Simulation summary

| formula | space group | system | theory | volume [Å³ per atom] | experiment |
|---|---|---|---|---|---|
| LaAl2LuO6 | P3m1 | - | MACE-MPA-0 (machine-learned potential) | 13 | - |
| RbAuO2 | C2/m | - | DFT (r2SCAN) | 18 | RbAuO2 (Cmcm): volume = 20.89 Å³/atom (diffraction) |
| Cu2ZnSiS4 | Pmn21 | at 5 GPa | DFT-PBEsol | 17 | Cu2ZnSiS4 (Pmn21) at ambient pressure: volume = 18.26 Å³/atom (296 K, diffraction) |
| RbAg2F3 | Immm | - | DFT (LDA) | 16 | - |
| Sr6Pb2SO | Fm-3m | - | DFT-PBEsol | 31 | - |
| Y6Al2C | Fm-3m | - | DFT-PBEsol | 25 | - |
| LiSrCuF6 | P312 | - | SevenNet-0 (machine-learned potential) | 14 | - |
| In2Se (diindium selenide) | P-3m1 | - | DFT-PBEsol | 27 | - |
| WPd2Ag | P4/mmm | - | PET-MAD-S 1.6 (machine-learned potential) | 16 | - |
| BaHfV2O8 | P-3m1 | - | DFT (r2SCAN) | 17 | - |
| TiSi4TaC6 | P3m1 | -1.2% isotropic strain within the (10-10) plane | N12 | 11 | - |
| Cd3Zn2Se4Te | Cm | - | DFT (r2SCAN) | 27 | - |
| SnInBiSe | P3m1 | - | r2SCAN+D3(BJ) | 33 | - |
| Fe2CoGe | P4/mmm | +0.5% isotropic strain within the (100) plane | r2SCAN+rVV10 | 12 | - |
| Ga2SbSe | P4/mmm | - | MACE-MPA-0 (machine-learned potential) | 22 | - |
| As2Se3 (diarsenic triselenide) | C2/m | +1.5% [100] uniaxial strain | HSE06+D3(BJ) | 23 | unstrained As2Se3 (C2/m): volume = 23.13 Å³/atom (diffraction) |
| Y6BiO12 | R-3 | - | hybrid DFT (HSE06) | 14 | - |
| Ti3Ir2CoAl3 | P-62m | - | MACE-MPA-0 (machine-learned potential) | 15 | - |
| LiCd2GaTe4 | I-42m | under 3 GPa pressure | hybrid DFT (HSE06) | 30 | - |
| RuNiZnGa | F-43m | - | LAK | 13 | - |
| Cd2SnGeAs4 | I-42m | - | DFT (LDA) | 26 | - |
| WC-type zirconium monosulfide | P-6m2 | -1% isotropic strain within the (10-10) plane | GFN1-xTB (tight binding) | 20 | unstrained ZrS (P4/nmm): volume = 19.88 Å³/atom (diffraction) |
| RbLiBr2 | Immm | +0.75% uniaxial strain along [100] | r2SCAN+SOC | 32 | unstrained RbLiBr2 (Cmcm): volume = 31.56 Å³/atom (diffraction) |
| W2Mo4Co3Ru | Amm2 | - | r2SCAN+rVV10 | 14 | - |
| TaV | P4/nmm | 4 + 4 superlattice | PET-OMAD-S (machine-learned potential) | 15 | - |
| TaWSi2C4 | P3m1 | - | hybrid DFT (HSE06) | 12 | - |
| Pt5SnSb | P4/mmm | - | vdW-DF3-opt1 | 18 | - |
| BaB2PbO6 | R-3 | +1% isotropic strain within the (10-10) plane | DFT (r2SCAN) | 14 | - |
| Hg6SSe2Te3 | P3m1 | - | PET-OMAD-S (machine-learned potential) | 31 | - |
| ZnCu7 | Fm-3m | - | GFN1-xTB (tight binding) | 14 | - |
| Cd8SSe7 | P3m1 | - | DFT (r2SCAN) | 28 | - |
| Mg2AsSbO6 | R-3 | - | SevenNet-l3i5 (machine-learned potential) | 12 | - |